* YAuGe (11-20) [P6_3mc, #186], 6.7 Å film: SCAN calculated band gap 0.00 eV [experiment: bulk YAuGe (P63mc): band gap 0 eV (a metal, no gap)]